Calculated properties

With PET-MAD-S 1.6+D3(BJ) (machine-learned potential), we obtain for Li6SbAs (P4/mmm) (m/n superlattice, m = 1, n = 1) a cell volume per atom of 15.2 Å³/atom.

Calculations on Sn3Se4Te2 (P-3m1) with rVV10 yield a cell volume per atom of 28.7 Å³/atom.

Calculations on Cs2ZrI6 (Fm-3m) with MS0 yield a cell volume per atom of 47.2 Å³/atom.

Calculations on BaCaMo2O8 (I-4) with PET-OMAD-S (machine-learned potential) yield a cell volume per atom of 14.6 Å³/atom.

Calculations on fluorite-type PtAl2 (Fm-3m) with r2SCAN meta-GGA yield a cell volume per atom of 17.2 Å³/atom. In experiments on PtAl2 (Fm-3m), the volume is 17.20 Å³/atom (diffraction).

With GGA-PBEsol, we obtain for Sc2YLi3S3Te3 (P31m) a cell volume per atom of 24.0 Å³/atom.

With PET-MAD-S 1.6+D3(BJ) (machine-learned potential), we obtain for Ga4InBSb6 (P3m1) a cell volume per atom of 27.5 Å³/atom.

With HSE06 hybrid DFT, we obtain for HfMgN2 (R-3m) (at 5 gigapascals) a cell volume per atom of 10.8 Å³/atom.

Calculations on MgZrCu4 (F-43m) with SevenNet-l3i5 (machine-learned potential) yield a cell volume per atom of 14.8 Å³/atom.

With GGA-PBEsol, we obtain for ZrGeO4 (I41/a) (biaxial ε∥ = +1.5%, (001) plane) a cell volume per atom of 10.6 Å³/atom. In experiments on unstrained ZrGeO4 (I41/a), the volume is 10.41 Å³/atom (diffraction).

Calculations on SiN (Pnnm) with PET-OMat-S (machine-learned potential) yield a cell volume per atom of 12.7 Å³/atom.

Calculations on Cd4BeS5 (I-4) (at 1 gigapascals) with MACE-MPA-0 (machine-learned potential) yield a cell volume per atom of 22.8 Å³/atom.